DFT results

At the evGW@r²SCAN level, trigonal W₃S₂Se₂Te₂ (space group P3m1) (at 1 GPa) shows a computed electronic band gap of 1.04 eV.
According to HSE06, tetragonal ordered IrGa₀.₂Al₀.₈ (space group P4/mmm) (+1.5% shear strain between [110] and [001]) has a computed electronic band gap of 0.00 eV.
According to PBEsol+SOC, tetragonal NdPd₂Sn₂ (space group I4/mmm) (on the lattice of NdPd2Ge2) has a mean density of states in a window of roughly ±0.2 eV centred on EF of 1.462 states/eV per atom, a maximum site-projected spin moment of 3.004 Bohr magnetons and a largest absolute orbital contribution to an atom's magnetic moment of 2.288 Bohr magnetons.
At the PBEsol level, trigonal Ba₃SSe₂ (space group P3̄m1) (+2% biaxial strain in the (11-20) plane, other dimensions held) shows a computed electronic band gap of 1.84 eV.
According to r²SCAN+D3(BJ), monoclinic C₅H₅ClIN (space group P2₁/m) has a cell volume per atom of 14.0 Å3/atom. As measured, C5H5ClIN (P21/m) has a volume of 14.63 Å³/atom (295 K, diffraction).
At the PBEsol level, CoPd2 (space group Immm) (+2.25% biaxial strain in the (001) plane, other dimensions held) shows an orbital moment of the most magnetic element of 0.110 Bohr magnetons and an average in-plane stress (tensile positive) of 9.327 GPa.
At the HSE06 level, tetragonal HfNi₂Al₅ (space group I4/mmm) (-4.5% biaxial strain in the (001) plane, other dimensions held) shows a computed electronic band gap of 0.00 eV.
At the PBEsol level, monoclinic PtSn₃S₆Se₂ (space group C2) shows a cell volume per atom of 23.2 Å3/atom.
At the PET-OMat-S (machine-learned potential) level, Nb3Mn5Co3Zn (space group P3m1) (+0.75% uniaxial strain along [0001]) shows an E_strained − E_unstrained of 0.559 meV per atom and a uniaxial stress (tension positive) of 1.768 GPa.
According to SOGGA, cubic La₃RuPb (space group Pm3̄m) has a K0 of 58 GPa.
According to r²SCAN, B2 CoSi (-1.5% biaxial strain in the (001) plane) has a computed electronic band gap of 0.00 eV.
According to LDA, Fe3SnS2 (space group P63/mmc) has a magnetic moment of 1.02 μB per atom.
At the PET-OMat-S (machine-learned potential) level, rhombohedral CuMn₂GeO₆ (space group R3) shows a cell volume per atom of 10.5 Å3/atom.
At the HSE06 level, rhombohedral Mg₂GaN (space group R3̄m) (remark: without LO-TO splitting) shows a maximum zone-center phonon frequency (no LO-TO splitting) of 533 cm^-1.
According to PET-OMAD-S (machine-learned potential), HgTe (space group F-43m) has a ΔEf of -0.13 eV per atom. When it is measured, the formation enthalpy is -7.6 kcal/mol (298 K).
According to r²SCAN, orthorhombic LiNaBi₂Te₄ (space group Imma) (Imma order with 46% unlike pairs) has a ΔEf of -0.62 eV per atom.
According to r²SCAN+rVV10, B19 VPt (+3.6% uniaxial strain along [100]) has an average band velocity magnitude at EF of 3.125 10⁵ m/s.
According to r²SCAN, monoclinic V₃Co₂ (space group C2/c) has a ΔEf of 0.06 eV per atom.
According to PBEsol, rhombohedral Au₆In₅Bi (space group R32) (+3% uniaxial strain along [1-100]) has a cell volume per atom of 22.5 Å3/atom.
According to PET-MAD-S 1.6 (machine-learned potential), tetragonal Mg₂SnSiAs₄ (space group I4̄2m) (remark: without LO-TO splitting) has a maximum zone-center phonon frequency (no LO-TO splitting) of 395 cm^-1.
At the LDA level, Pd2CuGa (space group P4/mmm) (-1.6% biaxial strain in the (001) plane) shows a mean density of states in a window of roughly ±0.2 eV centred on EF of 0.190 states/eV per atom.
At the r²SCAN level, tetragonal Cr₂Ru₅Rh₅ (space group P4̄m2) shows a computed electronic band gap of 0.00 eV.
At the vdW-DF level, CuNiS2 (space group P63/mmc) shows a mean density of states in a window of roughly ±0.2 eV centred on EF of 0.639 states/eV per atom.
At the GLLB-SC level, monoclinic SBr₃ (space group Cm) (remark: doubtful) shows a me* of 2.32 m₀.